Calculated properties

Pb6HgSe3Te4 (R3m); MACE-MPA-0 (machine-learned potential) (remark: without LO-TO splitting); highest phonon wavenumber at q = 0 (without LO–TO splitting) 142 cm^-1
rhombohedral KNbO3; LDA; average volume per atom 12.4 A^3/atom; vs measured: KNbO3 (P4mm): volume 12.98 Å³/atom (diffraction)
K2CdSnS4 (I-4); PET-MAD-S 1.6 (machine-learned potential); average volume per atom 28.7 A^3/atom
CaHfO3 (R-3c); HSE06; average volume per atom 12.8 A^3/atom
RbSrBiBr6 (P312); PBEsol; average volume per atom 40.8 A^3/atom
CdSiP2 chalcopyrite, uniaxial [100] strain of +0.5%; r2SCAN+D3(BJ); strain energy E_s 0.136 meV per atom; tension-positive uniaxial stress 0.417 GPa
TiAg2 (P6/mmm); optB88-vdW; electronic density of states near the Fermi level (within about 0.2 eV) 0.916 states/eV per atom; average v_F 3.621 10⁵ m/s
La2Pt2Zn (C2/m); PBEsol; electronic density of states near the Fermi level (within about 0.4 eV) 0.690 states/eV per atom; frequency of the highest optical mode at Γ in the computed cell 180.8 cm^-1
Rb2AgTlI4 (P2/m); r2SCAN; average volume per atom 43.1 A^3/atom
Al3BN2As2 (P3m1); PBEsol; elastic stiffness constant C33 257.0 GPa; elastic stiffness constant C44 44.09 GPa; Hill-averaged Poisson ratio 0.287; polycrystalline longitudinal sound velocity 7.092 km/s; S-wave velocity of the polycrystalline material 3.877 km/s; Debye temperature derived from elastic moduli 534.6 K
PtAu3 (P4/mmm), at the lattice parameters of NiAu3; EAM (force field) (remark: without LO-TO splitting); highest phonon wavenumber at q = 0 (without LO–TO splitting) 153 cm^-1
BaGeO3 (R-3), (11-20) biaxial strain, ε = -0.5%; HISS; theoretical bandgap 6.03 eV
CaZnGeS4 (I-4); r2SCAN; average volume per atom 22.3 A^3/atom
Sc3CuGa2AlGe2 (Amm2); r2SCAN+SOC; average volume per atom 17.1 A^3/atom
Pb2AlTaO6 (Fm-3m); SevenNet-l3i5 (machine-learned potential); VRH shear modulus G 83.33 GPa; aggregate Young's modulus Y (VRH) 216.1 GPa; elastic stiffness constant C11 263.6 GPa; elastic stiffness constant C12 133.9 GPa; elastic stiffness constant C44 98.60 GPa; frequency of the highest optical mode at Γ in the computed cell 803.2 cm^-1
LiTaSe3 (R3c); MACE-MPA-0 (machine-learned potential) (remark: without LO-TO splitting); highest phonon wavenumber at q = 0 (without LO–TO splitting) 270 cm^-1